DFT results

* ordered Sr0.25Ca0.75Cu in P3m1, +2% [1-100] uniaxial strain: HSE calculated band gap 0.00 eV
* c-BN, applied [110]–[001] shear of +1.2%: GFN1-xTB (tight binding) calculated band gap 9.66 eV; vs measured: unstrained BN (zincblende, F-43m): band gap 6.4 eV (300 K)
* Hf2VS4Se2 in P3m1, using the Mo2VS4Se2 cell parameters: rev-vdW-DF2 calculated band gap 0.00 eV
* CsCN5O2 in Cc, using the RbCN5O2 cell parameters: r²SCAN calculated band gap 3.08 eV
* K5PtCuO2 in P4/mmm: HSE calculated band gap 0.78 eV
* ordered In0.25Ga0.75P0.5Sb0.5 in Cmm2, +1.5% [100] uniaxial strain: B3PW91 calculated band gap 0.85 eV
* LuSbO4 in P2/c, using the LuBiO4 cell parameters: r²SCAN (remark: doubtful) calculated band gap 2.42 eV
* Hf2CoIn in P4/mmm, AFM stacking of FM (100) layers: HISS calculated band gap 0.00 eV
* TiVO4 in Pmc21, (001) biaxial strain, ε = +0.75%: PBEsol+U calculated band gap 1.05 eV
* Na3TaF8 in C2/c, +2% biaxial strain in the (100) plane, other dimensions held: GGA-PBEsol calculated band gap 4.93 eV
* PdCu2Al3 in P4/mmm: DFT-LDA calculated band gap 0.00 eV
* hexagonal diamond Si in P63/mmc, -1.2% biaxial strain in the (11-20) plane: MN15-L calculated band gap 0.45 eV; vs measured: unstrained Si (4-layer polytype, P63/mmc): band gap 1.2 eV (optical transmission)
* C6H6N4O2 in P-1, +2% biaxial strain in the (100) plane, other dimensions held: HISS calculated band gap 4.60 eV
* ordered InP0.25Sb0.75 in R3m, -2.25% [0001] uniaxial strain: DFT-LDA calculated band gap 0.00 eV
* MgZn6Se5Te2 in R3m: GGA-PBEsol calculated band gap 0.20 eV
* Nb3Ru4In in R-3m, (0001) biaxial strain, ε = +0.75%: rMS-RPBEl calculated band gap 0.00 eV
* NbV4Ir in F-43m: HSE calculated band gap 0.00 eV
* ErPdAs2 in P4/nmm: HISS (remark: not the ground state) calculated band gap 0.00 eV
* ordered Ge0.75Sn0.25Se0.5Te0.5 in P4mm, +1.6% [110] uniaxial strain: WC calculated band gap 0.37 eV
* VMo3S7Se in P3m1: r2SCAN+D3(BJ) calculated band gap 0.00 eV
* ordered ZrS1.5Se0.25Te0.25 in P3m1: rev-vdW-DF2 calculated band gap 0.00 eV
* In5GaN5As in Cm, +2% biaxial strain parallel to (001), zero out-of-plane strain: optPBE-vdW calculated band gap 0.00 eV
* gamma-Y2Si2O7: GGA-PBEsol calculated band gap 4.96 eV
* ordered AmOBr0.5Cl0.5 in P4mm: GGA-PBEsol (remark: doubtful) calculated band gap 0.00 eV
* Ti3Ta3C4 in P3m1: optPBE-vdW calculated band gap 0.00 eV
* In7P5Sb2 in R3m: r²SCAN calculated band gap 0.00 eV
* FeCo3Pt in P21/m, (001) biaxial strain, ε = +0.75%: HISS calculated band gap 0.00 eV
* NaBaTiBiO6 in F-43m, (001) biaxial strain, ε = +0.5%: DD-RSH-CAM calculated band gap 3.07 eV
* MgLu2O4 in Cmce: mBEEF calculated band gap 4.49 eV
* CdSnBi2 in Pmmn: OFR2 calculated band gap 0.00 eV
* ordered Mo0.5W0.5NbSe4 in Pmm2: rev-vdW-DF2 calculated band gap 0.00 eV
* W2ReSSe5 in Cm: rev-vdW-DF2 calculated band gap 0.00 eV